How well do first-principles methods describe SrSbF5 (Pbcm)?

Volume
- calculated, r²SCAN+rVV10: 15.09 Å³/atom
- calculated, r2SCAN: 15.47 Å³/atom
- calculated, the RPA on the volume (on r²SCAN's orbitals): 15.3 Å³/atom
- lab: 15.55 Å³/atom (diffraction)